Simulation summary

## Ga1 S1, two-dimensional crystal
PW91 results
computed direct band gap: 2.476 eV

## HfZrO4 (space group Pc)
HSE06 hybrid DFT results
computed direct band gap: 5.903 eV

## monoclinic ordered HfSn0.5Ge0.5O4 (space group No. 8)
GGA-PBEsol results
computed direct band gap: 2.795 eV

## InGa2N3 (space group P3m1), +2.4% uniaxial strain along [1-100]
HSE06@PBE results
computed direct band gap: 1.430 eV

## W4S3Se5 (space group Pm), +3.6% shear strain between [010] and [001]
r2SCAN+rVV10 results
computed direct band gap: 1.308 eV

## tetragonal ordered Sc0.5Al0.5N (space group No. 141), +1.6% equibiaxial strain in (001), other strain components zero
GLLB-SC results
computed direct band gap: 2.736 eV

## trigonal ordered MoS1.5Se0.5 (space group No. 156)
r2SCAN meta-GGA results
computed direct band gap: 1.435 eV

## trigonal ordered In0.25Al0.75P0.5As0.5 (space group No. 156)
HSE06 hybrid DFT results
computed direct band gap: 1.734 eV

## cubic Cl1 O4 Tl1 (space group No. 216)
HSE06 hybrid DFT results
computed direct band gap: 6.290 eV

## trigonal Lu1 O3 Sc1 (space group No. 156)
GW (G0W0@PBE) results
remark: doubtful
computed direct band gap: 4.459 eV

## rhombohedral ordered Sn0.2Ge0.8S0.6Te0.4 (space group No. 160)
DFT-LDA results
computed direct band gap: 0.421 eV

## trigonal Cs2 I9 Pb3 Rb1 (space group No. 164)
HSE06@PBE results
computed direct band gap: 1.868 eV

## tetragonal Bi2 Cd1 S4 (space group No. 122)
HSE06@PBE results
computed direct band gap: 1.858 eV

## orthorhombic ordered In0.5Al0.5P0.5As0.5 (space group No. 25), +3% equibiaxial strain in (001), other strain components zero
PBE0@PBE results
computed direct band gap: 1.884 eV

## rhombohedral N2 Si1 Zn1 (space group No. 160), using the ZnGeN2 cell parameters
r2SCAN+D3(BJ) results
computed direct band gap: 0.468 eV

## orthorhombic Al2 N4 Sc1 Y1 (space group No. 25), -1.5% uniaxial deformation along [100]
HSE06 hybrid DFT results
computed direct band gap: 1.980 eV

## orthorhombic Mg1 Pb2 S2 Se1 (space group No. 71), biaxially strained by -3.6% in the (001) plane
WC results
remark: doubtful: the gap is so narrow that the bands may be crossed or inverted
computed direct band gap: 0.747 eV

## rhombohedral Sb1 Sc1 Se2 Te1 (space group No. 160)
HSE06 hybrid DFT results
computed direct band gap: 0.781 eV

## rhombohedral Ge1 Mg2 O6 Ti1 (space group No. 146), biaxially strained by -3% in the (0001) plane
HSE06 hybrid DFT results
computed direct band gap: 5.322 eV

## hexagonal LiO (space group P63/mmc), +1.5% biaxial strain in the (0001) plane, other dimensions held
GW (G0W0@PBE) results
computed direct band gap: 5.344 eV
experimental value: unstrained LiO (P63/mmc): optical gap 3.0 eV (powder, 295 K, UV/Vis diffuse reflectance)

## cubic HfO2 (space group Fm-3m)
GW (G0W0@PBE) results
computed direct band gap: 5.204 eV
experimental value: HfO2 (monoclinic, P21/c): smallest direct gap 5.61 eV (powder, 300 K, diffuse reflectance)

## trigonal ordered W0.5Mo0.5Se0.5Te1.5 (space group No. 156), biaxially strained by +1% in the (0001) plane
HSE06@PBE results
remark: doubtful: the step to a band edge, which was taken from another method's bands, may not hold here
computed direct band gap: 1.177 eV

## cubic SrTiO3 (space group Pm-3m), -0.75% biaxial strain in the (111) plane
PBE0 results
computed direct band gap: 4.417 eV
experimental value: unstrained SrTiO3 (cubic perovskite, Pm-3m): smallest direct gap 3.77 eV (single crystal, 300 K, spectroscopic ellipsometry)

## monoclinic Al4 B1 Ga1 N6 (space group No. 8)
GGA-PBE results
computed direct band gap: 3.891 eV